Calculated properties

Crystal  Space group  experiment  Method  Volume [Å³ per atom]
wurtzite CdTe  P6<sub>3</sub>mc, #186  CdTe (F-43m): volume = 34.01 Å³/atom (diffraction)  DFT-PBE  36.5